First-principles data

CoTaZrSi2 (I-4m2, no. 119) by HSE => density of electronic states g(E) within roughly 0.2 eV on either side of the Fermi level 0.306 states/eV per atom, spin polarization near EF 11.68 %, largest on-site spin moment 1.860 Bohr magnetons
In3Al3N4As2 (P3m1) by r²SCAN => cell volume per atom 16.6 Å^3/atom
monoclinic Pt3Si by CHGNet 0.3.0 (machine-learned potential) => cell volume per atom 15.3 Å^3/atom
Al4GaInSe6 (Cm, no. 8), +1.12% [010]/[001] shear strain by rev-vdW-DF2 => electron effective mass m* 0.26 m₀
PbO2 (Fm-3m) by HSE => density of electronic states g(E) within roughly 0.2 eV on either side of the Fermi level 0.155 states/eV per atom, mean Fermi velocity ⟨vF⟩ 2.184 10⁵ m/s
Ti4CoNi3Si4 (Pm), -3% uniaxial strain along [010] by mBEEF => density of electronic states g(E) within roughly 0.4 eV on either side of the Fermi level 0.568 states/eV per atom
AlRu5Mo4 (P4/mmm, no. 123) by SCAN (remark: doubtful: it includes the strain energy of another functional's geometry) => formation energy -0.09 eV/atom
AlCuMg2S4 (I-42m, no. 121), at the lattice parameters of Mg2CuAlSe4 by DD-r2SCANH => computed direct gap Eg,dir 3.314 eV
WNi3 (Pmmn) by PET-OMat-S (machine-learned potential) => Voigt–Reuss–Hill shear modulus 102.5 GPa, modulus of elasticity (Hill average) 269.9 GPa, polycrystalline Poisson's ratio ν (Hill average) 0.316, polycrystalline longitudinal elastic wave velocity vl 5.498 km s⁻¹, S-wave velocity of the polycrystalline material 2.850 km s⁻¹, θD^el 416.7 K
Sn4AuAgLa2 (Amm2, no. 38) by PET-OMat-S (machine-learned potential) (remark: without LO-TO splitting) => highest-frequency Γ mode without LO–TO splitting 140 cm^-1
SnFeMn (Pnma, no. 62), under biaxial strain of -3.6% in the (001) plane by GGA-PBEsol => cell volume per atom 13.9 Å^3/atom
InSbTe2 (C2/m, no. 12), under 1 GPa pressure by MS-PBEl => cell volume per atom 36.3 Å^3/atom
Sn2ZrSe6 (P-31m, no. 162) by rev-vdW-DF2 => formation energy -0.60 eV/atom
MnLaSiN (P4/nmm, no. 129) by GGA-PBEsol => computed E_gap 0.00 eV
Ta4MoRuC2N4 (Cm), +1.5% biaxial strain in the (001) plane, other dimensions held by LAK => computed E_gap 0.00 eV
KAsTe3 (Immm, no. 71) by DFT-LDA => density of electronic states g(E) within roughly 0.2 eV on either side of the Fermi level 0.536 states/eV per atom
C6H12O6Re2S2 (P-1, no. 2), under 4 GPa pressure by HSE => computed E_gap 3.05 eV
SnSbSe2 (P2_1/m, no. 11) by GGA-PBEsol => cell volume per atom 26.5 Å^3/atom
Pt2Al3 (P-3m1) by r²SCAN => lattice parameter a 4.207 Å, lattice constant c 5.194 Å, density 9.828 g/cc, mean nearest-neighbour distance 2.513 Å, shortest Al nearest-neighbour distance 2.496 Å, maximum distance from Al to its first-shell neighbors 3.042 Å [measured: a = 4.207, c = 5.173 Å (Ni2Al3 type, powder XRD with LaB6 standard); Pt2Al3 (phase not stated): density = 9.862 g/cm³ (phase stable below 1794 K, X-ray)]
LaAsO4 (I4_1/a, no. 88), at the lattice parameters of LaSbO4 by r²SCAN (remark: doubtful) => directionally averaged hole effective mass (harmonic mean) 2.879 m₀
Sc2MgSiSe6 (R-3, no. 148) by GGA-PBEsol => elastic stiffness constant C13 33.45 GPa, elastic stiffness constant C33 109.1 GPa, elastic stiffness constant C44 28.72 GPa, polycrystalline Poisson's ratio ν (Hill average) 0.270, polycrystalline longitudinal elastic wave velocity vl 4.265 km s⁻¹, S-wave velocity of the polycrystalline material 2.392 km s⁻¹
Sn6TeSe (Pmm2, no. 25) by HSE => computed E_gap 0.00 eV
wolframite-type WMgO4 by PBE0@PBE => computed E_gap 5.85 eV [measured: band gap = 4.06 eV (wolframite, direct, optical absorption)]
Re2SSeTe2 (P3m1) by rVV10 => formation energy 0.07 eV/atom